## Sc2PdSb3 (scandium palladium antimonide) [P-4m2], -0.75% biaxial strain in the (001) plane
r2SCAN results
calculated E_g: 0.00 eV

## Mo3S4 (molybdenum sulfide) [R-3], at 9 GPa
PET-MAD-S 1.6 (machine-learned potential) results
average volume per atom: 17.3 A^3/atom
expt.: Mo3S4 (R-3) at ambient pressure: volume 18.99 Å³/atom (diffraction)

## intermetallic ZrTa3 [Fm-3m]
PBEsol results
density: 14.20 g/cc
mean distance to the closest neighbouring atom: 2.888 Å
unit cell dimension a: 6.669 Å
Zr-site bond length averaged over the 8 nearest neighbours: 2.888 Å

## V3GaC [Pm-3m]
HSE06 results
remark: doubtful
shear modulus (VRH average): 130.3 GPa
isotropic Young's modulus in the Voigt–Reuss–Hill (VRH) scheme: 312.6 GPa
elastic tensor component C11: 382.3 GPa
elastic tensor component C12: 68.41 GPa
elastic tensor component C44: 115.1 GPa
polycrystalline Poisson's ratio ν (Hill average): 0.199

## Mn2CoSi3 (manganese cobalt silicide) [Cmmm], +1.5% uniaxial strain along [100]
r2SCAN results
remark: doubtful
strain-induced change in total energy: 2.402 meV atom⁻¹

## intermetallic Nb11Ta [Cmmm], at 3 GPa
r2SCAN results
unit cell dimension c: 6.563 Å
density: 9.388 g/cc
mean distance to the closest neighbouring atom: 2.833 Å
(V − V_0)/V_0: -1.630 %

## O1 Sr2 Te1 [P4/nmm]
r2SCAN results
elastic tensor component C13: 15.88 GPa
elastic tensor component C33: 89.35 GPa
elastic tensor component C44: 17.00 GPa
polycrystalline Poisson's ratio ν (Hill average): 0.327

## intermetallic MgTi3Cu4 [R-3m]
SevenNet-0 (machine-learned potential) results
bulk modulus K: 100 GPa

## intermetallic Nb5Ir7 [Pmm2], -1.2% uniaxial strain along [010]
r2SCAN results
average DOS within approximately ±0.4 eV of the Fermi level: 0.776 states/eV per atom
strain-induced change in total energy: 2.541 meV atom⁻¹
uniaxial stress σ (positive in tension): -4.460 GPa

## Ga2AlPAs2 [Imm2], -3% biaxial strain in the (010) plane
PBEsol results
lowest zone-center optical phonon frequency (negative if imaginary): 69.44 1/cm

## intermetallic Ta7Co [Pm-3]
PBEsol results
calculated E_g: 0.00 eV

## C4H6N2S2Sn [Pmmn], at 2 GPa
r²SCAN+D3(BJ) results
calculated E_g: 3.98 eV

## intermetallic Ru2AgCu4 [R3m], +0.75% biaxial strain in the (0001) plane
PBEsol results
average DOS within approximately ±0.2 eV of the Fermi level: 0.860 states/eV per atom
strain-induced change in total energy: 1.734 meV atom⁻¹
average of the two in-plane principal stresses (tension taken as positive): 2.989 GPa

## intermetallic Ca8Co [Fm-3m], +1.5% uniaxial strain along [110]
r2SCAN results
strain-induced change in total energy: 0.798 meV atom⁻¹
uniaxial stress σ (positive in tension): 0.410 GPa

## Ge1 Li1 N1 [Pnma]
LDA results
remark: doubtful
effective mass of electrons: 1.51 m_e

## LiZr3C2 (lithium zirconium carbide) [P6_3/mmc]
PET-OMat-S (machine-learned potential) results
average volume per atom: 17.0 A^3/atom